Simulation summary

* BaSr4 (space group R-3m, #166): PET-OMAD-S (machine-learned potential) energy of formation 0.00 eV per atom
* InBAl4N6 (space group Cm, #8): DFT-PBEsol energy of formation -1.04 eV per atom
* MgZn2O3 (space group Imm2, #44): DFT (LDA) (remark: doubtful: it includes the strain energy of another functional's geometry) energy of formation -2.07 eV per atom
* Ge2Ga2Te5 (space group P-3m1): rVV10 energy of formation -0.12 eV per atom
* Ca2TiNbO6 (space group P4/mmm): DFT-PBEsol energy of formation -3.02 eV per atom
* InBN2 (space group P-6m2, #187): rev-vdW-DF2 energy of formation 1.10 eV per atom
* α-quartz GeO2 (space group P3121): DFT-PBE energy of formation -1.60 eV per atom [measured: formation enthalpy = -550 kJ/mol, or -1.9 eV/atom (298 K, thermochemical tables)]
* Ni2PdSn (space group Fm-3m, #225): MACE-MPA-0 (machine-learned potential) energy of formation -0.23 eV per atom